Bi3InS6 (Cmc21), P substituting for S (site 1 of 4), 1 in 24 by HSE06 (remark: doubtful: it includes the strain energy of another functional's geometry) => substitution energy E_sub 1.83 eV
IrRh2 (I4_1/amd, no. 141), (001) surface plane, 17.1-Å-thick slab by PBEsol => surface energy σ 3.18 J/m2
ScMnRuSi2 (I-4m2, no. 119), (100) surface plane, 3.9-Å-thick slab by PBEsol+DMFT => maximum PM-phase persistent d-shell moment 3.668 μ_B, maximum short-time (τ = 0) d-shell moment 3.786 μ_B
CdCoOS, thin (100)-oriented layer, ca. 11 Å thick, in the ordered crystal's own setting, outermost Cd sites occupied by Pb by BEEF-vdW (remark: doubtful: the cells may differ in a second way, such as a distortion that only some of them made, so their differences needn't come from the stated change) => calculated Eg 0.00 eV
CsCuS (Cmcm), neutral S-on-Cu antisite, 36-atom cell by PBEsol (remark: doubtful) => net spin magnetisation per cell 0.125 μ_B, largest atomic spin magnetic moment 0.017 μ_B
Ca3SnSe4 (Pm-3m, no. 221) by vdW-DF3-opt2 => bulk modulus 53 GPa
IrCuZn6 (Pmm2, no. 25) by BEEF-vdW => D(E) averaged from about 0.4 eV below to about 0.4 eV above EF 0.295 states/eV per atom
ε-InSe, substitutional aluminum on the selenium site (site 1 of 2), 1 out of 16 by LDA (remark: doubtful: the moment doesn't fit the electron count, so bands are partly filled on this k-mesh) => net spin magnetisation per cell 0.557 μ_B, largest atomic spin magnetic moment 0.182 μ_B
CaAg2In2 (Fmmm), Sc substituting for Ca, 1 in 6 by PBEsol => unit-cell parameter a 6.013 Å, lattice constant b 6.022 Å, lattice parameter c 25.22 Å, average of the 16 shortest interatomic distances from the doping site 3.545 Å, relative change in volume per atom -1.742 %
Sc2ZnAl (P4/mmm, no. 123) by HSE06 => D(E) averaged from about 0.4 eV below to about 0.4 eV above EF 0.421 states/eV per atom
Y2CoAg (P4/mmm, no. 123) by PBEsol (remark: without LO-TO splitting) => maximum zone-center phonon frequency (no LO-TO splitting) 180 cm^-1
Y2AgSe (Cmcm), (001) surface, 6.2 Å film by HSE06 => D(E) averaged from about 0.2 eV below to about 0.2 eV above EF 0.650 states/eV per atom
MoRh2Al (P4/mmm) by vdW-DF-cx (remark: doubtful: it includes the strain energy of another functional's geometry) => formation energy from the elements -0.61 eV atom⁻¹
tetragonal SrHfO3 (I4/mcm, no. 140), substitutional ruthenium on the hafnium site, 1 out of 6 by B1WC (remark: doubtful) => calculated largest gap near EF 1.260 eV [experiment: undoped SrHfO3 (cubic perovskite, Pm-3m): band gap 6.1 eV]
Na2MgSnSe4 (I-4, no. 82), (100) surface plane, 17.2-Å-thick slab by MS1 (remark: doubtful: it includes the strain energy of another functional's geometry) => surface energy σ 0.35 J/m2
LuScHfO5 (Cmc2_1, no. 36), substitutional chlorine on the oxygen site (site 2 of 5), 1 out of 20 by PBEsol (remark: doubtful: two programs disagree under PBEsol) => substitution energy E_sub 4.62 eV
Cu3Sn (P63/mmc), Ni substituting for Sn, 1 in 6 by rMS-RPBEl => D(E) averaged from about 0.4 eV below to about 0.4 eV above EF 0.343 states/eV per atom
Mo4Cr3 (P6/mmm, no. 191), neutral vacant molybdenum site (14-fold site), 28-site supercell, μ_Cr at the Cr-rich limit by r2SCAN => defect formation energy 3.04 eV
SrCaMg4Al4N8 (P1, no. 1) by PBEsol => hole effective mass (harmonic mean over directions) 1.170 mₑ, median optical transition energy 6.548 eV, energy of mixing ΔE_mix (reference states: CaMg2Al2N4 and SrMg2Al2N4, both in space group Cm) 3.098 meV atom⁻¹
rhombohedral CrCl3 by GW (G0W0 from r2SCAN) => calculated Eg 4.32 eV [experiment: optical gap 1.76 eV (single crystal, low-temperature absorbance)]
ZrNbAlC (P-6m2, no. 187) by r2SCAN => formation energy from the elements -0.70 eV atom⁻¹
Ca2MgS3 (Immm), (001) surface, 11.6 Å film by G0W0+BSE => EB of the lowest-lying direct exciton 0.778 eV, lowest dipole-allowed exciton energy 3.165 eV
famatinite-type Cu3SbSe4, substitutional iridium on the antimony site, 1 out of 4 by LDA => D(E) averaged from about 0.4 eV below to about 0.4 eV above EF 0.379 states/eV per atom
Rb2MgMnF6 (P4/mmm, no. 123) by PBEsol+U (remark: not the ground state) => calculated Eg 3.53 eV